Simulation summary

Calculations on Cr2ZrS4 (C2/m) (spins alternating (001) planes) with vdW-DF2 yield a largest spin moment on one atom of 2.887 μB.

Calculations on CuCrO2 (P63/mmc) (+1.5% biaxial strain in the (0001) plane) with M11 yield a largest spin moment on one atom of 2.928 μB. As measured, CuCrO2 (R-3m) has an ordered moment of 2.8 μB (for Cr, give or take 0.2, the largest moment of an elliptical helix, at 5 K, by neutron diffraction, on a single crystal).

Calculations on Tl₄MoS₄ (P4̄3m) with AM05 (remark: doubtful) yield a largest spin moment on one atom of 0.000 μB.

With r2SCAN+rVV10, we obtain for β-Mn₂V₂O₇ (-2.4% biaxial strain in the (001) plane) a largest spin moment on one atom of 4.060 μB. When unstrained Mn2V2O7 (alpha, triclinic, P-1) is measured, the ordered moment is 5.19 μB (single crystal, for Mn, 4 K, single-crystal neutron diffraction refinement).

With LDA+U, we obtain for Rb₂MgMnF₆ (P4/mmm) (+0.5% biaxial strain in the (001) plane) (remark: not the ground state) a largest spin moment on one atom of 4.548 μB.

With HSE12s, we obtain for MgMoF₆ (P3̄1c) (+0.8% biaxial strain in the (0001) plane) a largest spin moment on one atom of 1.317 μB.

With HSE06 hybrid DFT, we obtain for Sr4CrFeO6 (C2/m) (-0.8% uniaxial strain along [001]) a largest spin moment on one atom of 3.487 μB.

Calculations on wurtz-stannite Cu₂MnSiSe₄ with HSE06 hybrid DFT yield a largest spin moment on one atom of 4.439 μB.

With DFT (PBEsol), we obtain for FeCuAl (P4/nmm) (spins up-up-down-down) a largest spin moment on one atom of 1.572 μB and a density of states within about 0.4 eV of the Fermi level of 0.729 states/eV per atom.

Calculations on Ba6Ni5O15 (R32) (at 9 GPa) with BEEF-vdW yield a largest spin moment on one atom of 1.479 μB.

With rMS-RPBEl, we obtain for CrZn (P4/nmm) (spins up-down-up-down) a largest spin moment on one atom of 0.000 μB.

With r2SCAN+rVV10, we obtain for MnGeO₂ (Cmc2₁) (-2% biaxial strain in the (010) plane) a largest spin moment on one atom of 4.358 μB, an energy relative to the unstrained cell of 5.987 meV/atom and a mean in-plane stress, positive in tension of -3.362 GPa.

Calculations on La₂VNiO₆ (R3̄) with r2SCAN meta-GGA (remark: not the ground state) yield a largest spin moment on one atom of 1.620 μB.

With DFT-LDA, we obtain for LaCrCl₂F₄ (I4/mmm) (-1% biaxial strain in the (001) plane) a largest spin moment on one atom of 2.946 μB.

Calculations on Tl₂LiMnH₆ (P3̄m1) (at 6 GPa) with HSE06 hybrid DFT yield a largest spin moment on one atom of 1.673 μB.

Calculations on FeGaO₄ (I4₁md) (+0.8% biaxial strain in the (001) plane) with HSE12s yield a largest spin moment on one atom of 3.175 μB.

With r2SCAN meta-GGA, we obtain for AgMn₂GaTe₄ (I4̄2m) (on the lattice of AgCd2GaTe4) a largest spin moment on one atom of 4.316 μB.

Calculations on LaMnSbO₆ (P312) (at 6 GPa) with PBEsol+U yield a largest spin moment on one atom of 2.844 μB.

With MS1, we obtain for TiRhCoGe (R3m) a largest spin moment on one atom of 1.564 μB.

Calculations on MnC₂N₂S₂ (C2/m) (spins parallel) with MGGAC yield a largest spin moment on one atom of 4.487 μB. In the lab, MnC2N2S2 (C2/m) shows an ordered moment of 4.02 μB (for Mn, 1.5 K, neutron powder diffraction).

Calculations on Bi₂RuFeO₆ (P4/mmm) with HSE06 hybrid DFT yield a largest spin moment on one atom of 4.158 μB.

With rev-vdW-DF2, we obtain for ordered Hf₀.₅Ti₀.₅Br₃ (P3̄1m) (remark: doubtful: the k-mesh, or the interpolation on it, may be too coarse) a largest spin moment on one atom of 0.510 μB.

Calculations on TaMnSe₅ (P2₁/m) with HSE12s (remark: not the ground state) yield a largest spin moment on one atom of 4.248 μB.

With r2SCAN meta-GGA, we obtain for K₂LiNiF₆ (Fm3̄m) a largest spin moment on one atom of 2.140 μB.

With HSE06 hybrid DFT, we obtain for CoGeO₃ (R32) a largest spin moment on one atom of 2.655 μB. As measured, CoGeO3 (C2/c) has an ordered moment of 2.86 μB (single crystal, for Co, 3 K, single-crystal neutron diffraction).

Calculations on Hf2MnSe3S3 (Cm) (on the lattice of Ti2MnSe3S3) with HISS yield a largest spin moment on one atom of 3.742 μB.

Calculations on FeWO4Cl (Pmmn) (spins up-down-up-down) with rev-vdW-DF2 yield a largest spin moment on one atom of 3.879 μB and an energy relative to the parallel start of -22.74 meV per Fe atom.

With DFT (PBEsol), we obtain for Cs₃ErV₂O₈ (P3̄m1) a largest spin moment on one atom of 2.858 μB.

Calculations on Pb₂RuBiO₆ (Fm3̄m) with HSE06 hybrid DFT yield a largest spin moment on one atom of 2.184 μB.

Calculations on RbPrSe₂ (R3̄m) with HSE06 hybrid DFT (remark: doubtful: the run may have ended in a false, metastable or unconverged electronic or spin state) yield a largest spin moment on one atom of 1.991 μB.

With DFT (PBEsol), we obtain for ordered Ba₀.₅Sr₀.₅Co₂O₄ (P3̄) (-1.5% uniaxial strain along [0001]) a largest spin moment on one atom of 2.042 μB, an energy relative to the unstrained cell of 1.053 meV/atom and a uniaxial stress, positive in tension of -1.532 GPa.

With PBE+U, we obtain for AgCoTiO₄ (Pnma) a largest spin moment on one atom of 3.060 μB.